Mg₃Hf₂ZrIr₃Al₃ [#44] | PET-OMAD-S (machine-learned potential) | volume: 16.3 Å³/atom
SnSi₅C₆ [#115] | DFT (PBEsol) | volume: 11.2 Å³/atom
Cu₂Co₂PtNi [#123], (001) in-plane biaxial strain of -0.5% | DFT (PBEsol) | volume: 11.6 Å³/atom
AsCrF₆ [#148] | r²SCAN50 | volume: 13.5 Å³/atom
BaGa₂As₂ [#166] | DFT (PBEsol) | volume: 25.5 Å³/atom [measured: BaGa2As2 (P21/c): volume = 25.62 Å³/atom (200 K, diffraction)]
NbV₅ [#164] | r2SCAN meta-GGA | volume: 14.1 Å³/atom
CaMnRhP₂ [#119], [100] axis strained uniaxially by +1% | DFT (PBEsol) | volume: 15.0 Å³/atom
Al₂BiSbTe₄ [#10] | HSEsol | volume: 26.9 Å³/atom
NiZrO3 [R-3], +0.5% biaxial strain in the (10-10) plane | r2SCAN meta-GGA | volume: 11.4 Å³/atom
Ba₂AuCu [#160] | optB88-vdW | volume: 38.1 Å³/atom
In4AlAs2Bi3 [Imm2] | PET-OMAD-S (machine-learned potential) | volume: 32.5 Å³/atom
WMnCoGa [I4/mmm] | MACE-MPA-0 (machine-learned potential) | volume: 12.8 Å³/atom
CsNbBr6 [R-3m] | r2SCAN meta-GGA | volume: 38.8 Å³/atom
BaLu₂O₄ [#63] | DFT (PBEsol) | volume: 14.7 Å³/atom
In2AlGaP3As [Cm], -1% biaxial strain in the (010) plane | MACE-MPA-0+D3(BJ) (machine-learned potential) | volume: 23.3 Å³/atom
Nb₄PdAg [#65] | r²SCAN+SOC | volume: 17.1 Å³/atom
Ca2ZnGa3Al4 [P-4m2] | r2SCAN meta-GGA | volume: 19.7 Å³/atom
Nb₂Ni [#140], (100) in-plane biaxial strain of +0.8% | r2SCAN meta-GGA | volume: 15.7 Å³/atom
Hg₃In₃As₂PSe₃ [#8] | HSE06 hybrid DFT | volume: 28.3 Å³/atom
Hf2Se3Te [Cm], at 2 GPa | r²SCAN+D3(BJ) | volume: 25.3 Å³/atom
Al₂S₃ [#9] | r2SCAN meta-GGA | volume: 21.9 Å³/atom
Ta₃Ir₅ [#38], pressurized to 12 GPa | r2SCAN meta-GGA | volume: 14.8 Å³/atom
TiRe₂Mo [#225] | BEEF-vdW | volume: 15.3 Å³/atom
Co₂HfSi₂ [#139] | AM05 | volume: 12.9 Å³/atom
AuCuCoSn [#156], pressurized to 15 GPa | DFT-LDA | volume: 14.7 Å³/atom
Mg₆Hf₂ZrIn₃ [#12], pressurized to 4 GPa | DFT (PBEsol) | volume: 19.7 Å³/atom
Nb₃Mn₂Pd [#123] | DFT (PBEsol) | volume: 14.7 Å³/atom
HP1-SiS₂, pressurized to 2 GPa | PET-OMAD-S+D3(BJ) (machine-learned potential) | volume: 19.4 Å³/atom [measured: SiS2 (I-42d) at ambient pressure: volume = 21.34 Å³/atom (diffraction)]
KMgCuSe₂ [#13] | MS-B86bl | volume: 28.2 Å³/atom
ordered BaLaIn₀.₅Ga₁.₅Al₂ [#107] | SG4 | volume: 26.0 Å³/atom
zinc blende CdSe [#216], (111) in-plane biaxial strain of -1.5% | WC | volume: 28.0 Å³/atom [measured: unstrained CdSe (P63mc): volume = 28.05 Å³/atom (diffraction)]
CaClI [#12], [001] axis strained uniaxially by +1.5% | rVV10 | volume: 34.3 Å³/atom